r2SCAN+rVV10 gives Ba2SbS3 in Immm a bulk modulus B0 of 46 GPa. r2SCAN+U gives Li₃O₈P₂W in #12 a spacing between the uppermost valence band and the next one of like spin of 0.00 eV. DFT-r2SCAN predicts that Y3Mg3CuAgAl in P-6 has a theoretical E_gap of 0.0 eV. DFT-r2SCAN gives Ir₃Sc₂Ti in #123 a mean atoms-in-molecules (AIM) basin volume for Sc of 9.6 Å³, a mean atoms-in-molecules (AIM) basin volume for Ti of 8.6 Å³ and a mean atoms-in-molecules (AIM) basin volume for Ir of 22.9 Å³. r2SCAN+rVV10 gives C₁₉H₁₄N₂O₄ in #2 a H–N nearest-neighbor distance of 1.01 angstrom, a C–H nearest-neighbor distance of 1.08 angstrom, a C–O nearest-neighbor distance of 1.24 angstrom, a nearest-neighbour C–C distance of 1.35 angstrom and a C–N nearest-neighbor distance of 1.36 angstrom. DFT-r2SCAN gives Al₂Pt₉Zr in #123 a spectral reflectance R(λ) at 450 nm of 64 %, a spectral reflectance R(λ) at 550 nm of 61 %, a spectral reflectance R(λ) at 633 nm of 57 % and a spectral reflectance R(λ) at 650 nm of 57 %. DFT-r2SCAN predicts that GdTiGe in P4/nmm has a mean atomic volume of 21 Å³/atom. Measurements on GdTiGe (P4/nmm) find a volume of 21.32 Å³/atom (diffraction). DFT-r2SCAN gives CuTa₅W₄ in #123 a spectral reflectance R(λ) at 450 nm of 51 %, a spectral reflectance R(λ) at 550 nm of 52 %, a spectral reflectance R(λ) at 633 nm of 55 % and a spectral reflectance R(λ) at 650 nm of 57 %. DFT-r2SCAN gives Co₂Sn₇Y₃ in #65 a spectral reflectance R(λ) at 450 nm of 55 %, a spectral reflectance R(λ) at 550 nm of 57 %, a spectral reflectance R(λ) at 633 nm of 56 % and a spectral reflectance R(λ) at 650 nm of 56 %. r2SCAN+rVV10 gives BiHg₂I₂ in #2 an iodine 5p occupation number per atom of 5.5 and a centre of gravity of the occupied I 5p states with respect to the top of the valence band of -1.85 eV. r2SCAN+rVV10 gives Tl4Nd3TmS8 in R-3m a Tm–S nearest-neighbor distance of 2.74 angstrom, a Nd–S nearest-neighbor distance of 2.83 angstrom and a Tl–S nearest-neighbor distance of 3.20 angstrom. DFT-r2SCAN predicts that PSn₂Zr₆ in #189 has a Re εr at 633 nm wavelength of -4.9 and an absorptive part ε2 of the complex permittivity for 633 nm light of 21. DFT-HSE06 gives Na₂NiO₆Se₂ in #147 a theoretical direct band gap of 5.19 eV. DFT-r2SCAN gives AlPdSc₄Zn₂ in #166 a C11 of 161 GPa, a C12 of 63.1 GPa, a C13 of 43.9 GPa, a C33 of 186 GPa, a C44 of 43.2 GPa and a C14 of -20.3 GPa. DFT-r2SCAN predicts that Al₂GeSi₃W₃ in #5 has an abs(CQ) for Ge of 38.6 MHz and a highest Ge NQR frequency of 6.32 MHz. DFT-r2SCAN predicts that TiRe in Pm-3m has a G-modulus of 79.2 GPa, a Young's modulus of 214 GPa, a Poisson's coefficient ν of 0.35, a ρ of 13 g/cm^3, an inverse volume compressibility of 241 GPa and a universal anisotropy index A^U of 0.20.